Simulation summary

According to CHGNet 0.3.0 (machine-learned potential), Zr2Si (space group I4/mcm) (ε_[110] = -2.4%, uniaxial) has a volume of 19.6 Å³ per atom. In experiments on unstrained Zr2Si (I4/mcm), the volume is 19.29 Å³/atom (diffraction).
According to rVV10, FePb4 (space group P4/mcc) has a volume of 28.3 Å³ per atom.
According to optB88-vdW, SnC (space group P6_3mc) (ε_[11-20] = -1.6%, uniaxial) has a volume of 16.6 Å³ per atom.
According to PBEsol, Pd2Al (space group Pnma) has a volume of 14.1 Å³ per atom.
According to rVV10, C9Fe3O9Te2 (space group P-1) (P = 1.5 GPa) has a volume of 15.2 Å³ per atom. As measured, C9Fe3O9Te2 (P-1) at ambient pressure has a volume of 17.23 Å³/atom (diffraction).
According to HSE06, K2NiF4-type Ca2SiO4 (P = 16 GPa) has a volume of 9.8 Å³ per atom. In experiments on Ca2SiO4 (P21/c) at ambient pressure, the volume is 12.37 Å³/atom (diffraction).
At the LDA level, GaAl3P3Bi (space group R3m) shows a volume of 22.4 Å³ per atom.
According to r²SCAN, KAsHf2O6 (space group Amm2) (P = 6 GPa) has a volume of 13.3 Å³ per atom.
According to LDA, Sb2CuTe4 (space group P3m1) has a volume of 29.1 Å³ per atom.
At the r²SCAN level, SrPbHf2O6 (space group Imm2) (+0.75% biaxial strain in the (100) plane) shows a volume of 13.8 Å³ per atom.
According to PET-OMat-S (machine-learned potential), In8As3Sb5 (space group C222) (ε_[100] = -2.4%, uniaxial) has a volume of 25.9 Å³ per atom.
At the PBEsol level, Hg3Zn5S6Te2 (space group P3m1) shows a volume of 23.6 Å³ per atom.
At the PBEsol level, cubic Pb2ScNbO6 (space group Fm-3m) shows a volume of 13.3 Å³ per atom.
At the PET-OMAD-S (machine-learned potential) level, PbTiGeO5 (space group C2/c) (P = 8 GPa) shows a volume of 12.1 Å³ per atom.
At the r²SCAN level, Pd2Pt6Si (space group Immm) (-1% uniaxial strain along [010]) shows a volume of 14.8 Å³ per atom.
According to SevenNet-l3i5 (machine-learned potential), CdSnO3 (space group R32) (75% unlike-species pairs, R3 ordering) has a volume of 13.5 Å³ per atom.
According to rVV10, V2Pt2Se7Te (space group P3m1) (spin-restricted) has a volume of 22.6 Å³ per atom.
At the PET-OMat-S (machine-learned potential) level, HFeOSe (space group Pm) ((010) plane strained biaxially by -2%) (remark: doubtful: it relaxed to a cell whose proportions differ from the given one's by over 8%) shows a volume of 14.8 Å³ per atom.
According to SevenNet-0 (machine-learned potential), Co2Ni3Al3 (space group Amm2) (at 10 GPa) (remark: doubtful: it relaxed to a cell whose proportions differ from the given one's by over 8%) has a volume of 11.0 Å³ per atom.
According to CHGNet 0.3.0 (machine-learned potential), Sr2Y2O5 (space group P4/mmm) has a volume of 17.4 Å³ per atom.
At the HSE06 level, AuPd2CuSn2 (space group P3m1) (ε_[1-100] = +0.5%, uniaxial) shows a volume of 17.0 Å³ per atom.
According to PBEsol, In3Ag2Co2Sb3 (space group P3m1) (-2.4% uniaxial strain along [1-100]) has a volume of 20.6 Å³ per atom.
At the PET-OMAD-S (machine-learned potential) level, HfV2Ta6C6 (space group Immm) (-1.2% biaxial strain in the (010) plane) shows a volume of 12.2 Å³ per atom.
According to PBEsol, SrSnO3 (space group R-3) has a volume of 14.7 Å³ per atom. When SrSnO3 (Pnma) is measured, the volume is 13.13 Å³/atom (diffraction).